Simulation summary

According to r2SCANh, the point defect Ga_{Ag} in chalcopyrite silver indium sulfide (site fraction 1/8) (remark: doubtful) has a calculated width of the largest electronic gap close to E_F of 0.509 eV. When undoped AgInS2 (chalcopyrite, I-42d) is measured, the band gap is 1.9 eV (direct, at unspecified low temperature, electroreflectance). According to DFT (r2SCAN), the point defect Ge_{As} in BaMn2PAs [I4mm] (site fraction 1/5) (remark: doubtful) has a cell spin magnetic moment of 31.4 Bohr magnetons. According to MS0, the point defect Sb_{Se} (4-fold site) in Rb2ThAg2Se4 [C2/m] (8.33% Sb-doped) (remark: doubtful: the moment doesn't fit the electron count, so bands are partly filled on this k-mesh) has a cell spin magnetic moment of 0.667 Bohr magnetons and a maximum site-projected spin moment of 0.114 Bohr magnetons. At the HSE06+D3 level, an isolated sheet of SbAsO3 [P2_1/c] (3-layer) shows an E_vac − E_CBM of 1.73 eV. According to BLYP, Ba2LaRuO6 [P-1] (remark: not the ground state) has a maximum site-projected spin moment of 1.888 Bohr magnetons. When it is measured, the ordered moment is 1.96 μB (powder, for Ru, neutron diffraction). At the hybrid DFT (HSE06) level, a (100)-oriented MgCd2SSe2 surface [Imm2] (12.6 Å slab) shows an E_vac − E_CBM of 3.88 eV. According to DFT-LDA, a (110)-oriented Nb2MoZn surface [P4/mmm] (11.5 Å slab) (remark: doubtful: it includes the strain energy of another functional's geometry) has a surface energy of 2.48 J m⁻². According to mBEEF, the point defect Sb_{Si} (site 1 of 2) in GeSi2N4 [P2_1/m] (site fraction 1/8) has a calculated width of the largest electronic gap close to E_F of 1.976 eV and a calculated energy separation between the highest filled and lowest empty states of 0.000 eV.